DFT results

* IrRu3Se8 (space group R-3, No. 148): SCAN (remark: doubtful: it includes the strain energy of another functional's geometry) energy of formation -0.4 eV per atom
* Si4C (space group R3m, No. 160): DFT (LDA) (remark: doubtful: it includes the strain energy of another functional's geometry) energy of formation 0.3 eV per atom
* 1T-titanium diselenide: DFT (PBE) (remark: doubtful: it includes the strain energy of another functional's geometry) energy of formation -1.1 eV per atom
* SrSn4 (space group Cmcm, No. 63): DFT (PBE) (remark: doubtful: it includes the strain energy of another functional's geometry) energy of formation -0.3 eV per atom
* ZrSnS2Se2 (space group P2/m, No. 10): PBE+D3(BJ) energy of formation -0.9 eV per atom
* tantalum carbide (space group F-43m, No. 216): DFT (LDA) (remark: doubtful) energy of formation 0.0 eV per atom [lab value: TaC (cubic face-centered, Fm-3m): formation enthalpy = -34 kcal/mol]
* Pt3SSe5 (space group Cm, No. 8), 2D slab, 1 layer: rev-vdW-DF2 energy of formation -0.3 eV per atom
* ZrTiSn2 (space group Pmn2_1, No. 31): PET-MAD-S 1.6 (machine-learned potential) energy of formation -0.4 eV per atom
* Sr7Mg (space group P-6m2): PBE+D3(BJ) (remark: doubtful: it includes the strain energy of another functional's geometry) energy of formation 0.1 eV per atom
* CdSnS3 (space group R-3): MACE-MPA-0 (machine-learned potential) energy of formation -0.4 eV per atom
* Ag2In3 (space group P-3m1, No. 164): DFT (PBE) energy of formation 0.0 eV per atom
* Hf2Zr2S5Se3 (space group Cm, No. 8), 2D slab, 1 layer: PET-OMAD-S+D3(BJ) (machine-learned potential) energy of formation -1.4 eV per atom
* beta-zirconium monosilicide: PET-OMAD-S (machine-learned potential) energy of formation -1.0 eV per atom [lab value: ZrSi (phase not stated): formation enthalpy = -35.4 kcal/mol (298 K)]
* CoNiFe14N4 (space group I4/mmm): DFT (r2SCAN) (remark: doubtful: it includes the strain energy of another functional's geometry) energy of formation -0.1 eV per atom
* half-Heusler TaFeSb: WC (remark: doubtful: it includes the strain energy of another functional's geometry) energy of formation -0.4 eV per atom
* ZrSiC2 (space group P6_3mc, No. 186): DFT (PBE) energy of formation 0.0 eV per atom
* L12 Ag3Au (space group Pm-3m): DFT (PBE) energy of formation 0.0 eV per atom
* Ga2NAs (space group Pmn2_1, No. 31): DFT (r2SCAN) (remark: doubtful: it includes the strain energy of another functional's geometry) energy of formation -0.2 eV per atom
* Fe4Se3S, 2D slab: SevenNet-0 (machine-learned potential) energy of formation -0.4 eV per atom
* CdAs (space group Pbca): rev-vdW-DF2 (remark: doubtful: it includes the strain energy of another functional's geometry) energy of formation 0.0 eV per atom
* HfZrSi2 (space group P21/m): DFT (PBE) energy of formation -0.9 eV per atom
* S phase (MgCuAl2): DFT (PBE) (remark: doubtful: it includes the strain energy of another functional's geometry) energy of formation -0.2 eV per atom [lab value: formation enthalpy = -63.22 kJ/mol, or -0.1638 eV/atom]
* HfSnS4 (space group C2/m, No. 12): PW91 (remark: doubtful: it includes the strain energy of another functional's geometry) energy of formation -0.9 eV per atom
* potassium hexafluorocobaltate(III) (space group Fm-3m, No. 225): DFT (PBEsol) energy of formation -2.4 eV per atom